[r2SCAN+rVV10] cysteine [P21/c]: V/N = 9.6 Å³/atom; vs lab value: volume 9.97 Å³/atom (298 K, diffraction)
[r²SCAN] In3IrLa3Si2 [P-62m]: σ_abs/V for a small spherical nanoparticle in water at λ = 400–700 nm = 10 μm²/μm³, σ_abs/V for a small spherical nanoparticle in water at λ = 700–1350 nm = 3.1 μm²/μm³
[r²SCAN] Hf5Ru4In [P4/mmm]: ε_2^inter(0.5 eV) = 64, ε_2^inter(0.75 eV) = 39, ε_2^inter(1 eV) = 39, ε_2^inter(1.25 eV) = 28, ε_2^inter(1.5 eV) = 30, ε_2^inter(2 eV) = 24
[r2SCAN+rVV10] BiSnZr [P4/nmm]: main component V_zz of the EFG tensor at Zr = -2.00 ×10²¹ V/m², quadrupole asymmetry parameter for zirconium = 0.00, magnitude of the Zr quadrupole coupling constant = 8.52 MHz, highest-frequency Zr NQR line = 2.56 MHz, main component V_zz of the EFG tensor at Sn = -21.8 ×10²¹ V/m², quadrupole asymmetry parameter for tin = 0.00
[r²SCAN] CsCl-type MoTa: unscreened Drude plasma energy = 8.05 eV, lowest plasmon energy = 11.45 eV, −Re(ε)/Im(ε) at a wavelength of 633 nm = 0.17, total solar absorptance of an opaque surface = 34 %, T_vis of a 10 nm film = 27 %, average interband contribution to Im(ε) in the 800–2500 nm range = 29
[r²SCAN] PdNbAs2 [Pnma]: ρλ figure of merit along the worst transport axis = 38.7 ×10⁻¹⁶ Ω m²
[r²SCAN] In4Ag2Sc [P4/mmm]: elastic stiffness C11 = 120 GPa, elastic stiffness C12 = 32.7 GPa, elastic stiffness C13 = 55.5 GPa, elastic stiffness C33 = 108 GPa, elastic stiffness C44 = 35.8 GPa, elastic stiffness C66 = 18.8 GPa
[r²SCAN] Na6H5F [C2/m]: average electron effective mass = 0.69 m₀
[r2SCAN+rVV10 shifted to the HSE06 gap] H3O9NdS2 [P21/c] (remark: 4f levels left out): E_onset (direct absorption, α = 1/μm) = 7.63 eV, theoretical onset–gap separation (E_onset − E_gap) = 0.07 eV, E_onset (direct absorption, α = 10/μm) = 8.03 eV, α_direct at λ = 589 nm = 0.00 per μm, photovoltaic efficiency limit of a 0.5 μm film from direct optical transitions = 0.0 %
[r²SCAN] Sn2RuSc [I4/mmm]: magnitude of the Ru quadrupole coupling constant = 4.72 MHz, highest-frequency Ru NQR line = 1.42 MHz
[r²SCAN] CuNi3Y2Si4 [P-4m2]: shortest Ni–Si distance = 2.30 angstrom, shortest Cu–Si distance = 2.35 angstrom, shortest Y–Si distance = 3.01 angstrom
[r²SCAN] LiYSeS [R3m]: energy above the convex hull = 6 meV per atom, energy of cohesion = 4.83 eV per atom, crystallographic density D_x = 3.94 g/cm3
[r²SCAN] Ni2Lu7Te2 [Imm2]: Drude plasma frequency = 2.18 eV, root-mean-square Fermi velocity = 2.49 ×10⁵ m/s, bulk resistivity × electron mean free path = 29.4 ×10⁻¹⁶ Ω m², plasma frequency along the direction where it is lowest = 0.88 eV, plasma frequency along the direction where it is highest = 3.51 eV, best-axis ρλ = 12.2 ×10⁻¹⁶ Ω m²
[r²SCAN] VRh2Pt4 [C2/m]: V 3d PDOS at E_F (states/eV/V atom) = 1.06, Rh 4d PDOS at E_F (states/eV/Rh atom) = 1.08, Pt 5d PDOS at E_F (states/eV/Pt atom) = 0.77
[r2SCAN+U] Ni3Na4Sb2O10 [C2/m]: net magnetic moment μ = 0.00 Bohr magnetons per atom
[r2SCAN+rVV10] NiEr6I10 [P-1]: E_form = -1.39 eV per atom
[r²SCAN] Sr2NiPd2 [Immm]: Drude plasma frequency = 2.96 eV, root-mean-square Fermi velocity = 4.14 ×10⁵ m/s, bulk resistivity × electron mean free path = 25.6 ×10⁻¹⁶ Ω m², plasma frequency along the direction where it is lowest = 2.37 eV, plasma frequency along the direction where it is highest = 3.29 eV, best-axis ρλ = 19.9 ×10⁻¹⁶ Ω m²
[HSE] RhOF [Pmmn]: theoretical E_g^dir = 2.11 eV, theoretical SOC-corrected band gap = 2.13 eV
[r²SCAN] Ba2Au3Ga4Sb [P-4m2]: ε_2^inter(0.5 eV) = 68, ε_2^inter(0.75 eV) = 60, ε_2^inter(1 eV) = 46, ε_2^inter(1.25 eV) = 32, ε_2^inter(1.5 eV) = 24, ε_2^inter(2 eV) = 19
[r2SCAN+U+rVV10] Mohr's salt ((NH4)2Fe(SO4)2·6H2O): avg. Bader vol. (N) = 15.9 Å³, avg. Bader vol. (H) = 2.0 Å³, avg. Bader vol. (Fe) = 9.8 Å³, avg. Bader vol. (S) = 3.6 Å³, avg. Bader vol. (O) = 17.2 Å³
[r²SCAN] Pt2TaTi [P4/mmm]: ε_2^inter(3 eV) = 14, ε_2^inter(5 eV) = 12
[r²SCAN] Pt2RhCo5 [I4mm]: occupation n_3d per Co atom = 7.6, normalized first moment of the occupied Co 3d projected density of states about E_F = -2.97 eV, occupation n_4d per Rh atom = 8.3, normalized first moment of the occupied Rh 4d projected density of states about E_F = -3.05 eV, occupation n_5d per Pt atom = 9.0, normalized first moment of the occupied Pt 5d projected density of states about E_F = -3.93 eV
[r2SCAN+U] Bi2CoGaO6 [Cm]: V/N = 13.2 Å³/atom
[r²SCAN] PtY8P3Se4 [R-3m]: spectral reflectance R(λ) at 450 nm = 29 %, spectral reflectance R(λ) at 550 nm = 23 %, spectral reflectance R(λ) at 633 nm = 18 %, spectral reflectance R(λ) at 650 nm = 18 %
[r²SCAN] Pd2ZrAl [P63/mmc]: shortest Pd–Al distance = 2.58 angstrom, shortest Pd–Zr distance = 2.85 angstrom
[r2SCAN+rVV10] LaY2As2 [P4/mbm]: net magnetic moment μ = 0.00 Bohr magnetons per atom
[r2SCAN+U] Sr2CoNbO6 [Fm-3m]: shear modulus μ = 117 GPa, tensile modulus = 290 GPa, Poisson's ratio (μ) = 0.24, crystallographic density D_x = 5.99 g/cm3, hydrostatic bulk modulus = 188 GPa, universal elastic anisotropy (A_U) = 0.02
[r²SCAN] ThLiRbO3 [Cmcm]: avg. Bader vol. (Rb) = 26.8 Å³, avg. Bader vol. (Li) = 3.0 Å³, avg. Bader vol. (Th) = 19.1 Å³, avg. Bader vol. (O) = 18.5 Å³
[r2SCAN+rVV10] CrCoSe4 [P2/m]: avg. Bader vol. (Co) = 10.2 Å³, avg. Bader vol. (Cr) = 10.1 Å³, avg. Bader vol. (Se) = 23.5 Å³
[r²SCAN] CoTa2As [P21/m]: avg. Bader vol. (Ta) = 14.5 Å³, avg. Bader vol. (Co) = 13.9 Å³, avg. Bader vol. (As) = 17.9 Å³
[r²SCAN] Sc4NTe3 [Cmmm]: shear modulus μ = 44.6 GPa, tensile modulus = 112 GPa, Poisson's ratio (μ) = 0.26, crystallographic density D_x = 5.49 g/cm3, hydrostatic bulk modulus = 76.4 GPa, universal elastic anisotropy (A_U) = 0.61
[r2SCAN+rVV10] La3ZnN [Pnma]: V/N = 25.5 Å³/atom